Computed values

Ba6Se3Te2S in C2/m
functional: MACE-MPA-0 (machine-learned potential)
volume: 38.9 Å³ per atom

Mg4LaAg in P4/mmm
functional: SCAN
volume: 23.2 Å³ per atom

SrB2SiS6 in P1
functional: DFT-r2SCAN
volume: 18.7 Å³ per atom

Co2PtNi in I4/mmm, -2% biaxial strain in the (100) plane
functional: PET-OMat-S (machine-learned potential)
volume: 11.9 Å³ per atom

ordered Sn0.625Si0.375 in Amm2
functional: r2SCAN+SOC
volume: 29.0 Å³ per atom

V2Al in Cmcm
functional: DFT-HSE06
volume: 13.7 Å³ per atom

Si in P21/m, at 6 GPa
functional: rVV10
volume: 19.9 Å³ per atom
experimental value: Si (Fd-3m) at ambient pressure: volume = 20.02 Å³/atom (diffraction)

MgZn4SSe4 in I-4m2, +1% uniaxial strain along [001]
functional: DFT-PBEsol
volume: 22.4 Å³ per atom

HfMo2N2 in Immm
functional: HISS+SOC
volume: 11.7 Å³ per atom

CaNiF6 in R-3, +4.5% uniaxial strain along [1-100]
functional: PET-MAD-S 1.6+D3(BJ) (machine-learned potential)
volume: 13.0 Å³ per atom

WFe2Ni in I4/mmm
functional: DFT-PBEsol
volume: 11.6 Å³ per atom

ScAu4Zn in P-1
functional: PET-OMat-S (machine-learned potential)
volume: 17.9 Å³ per atom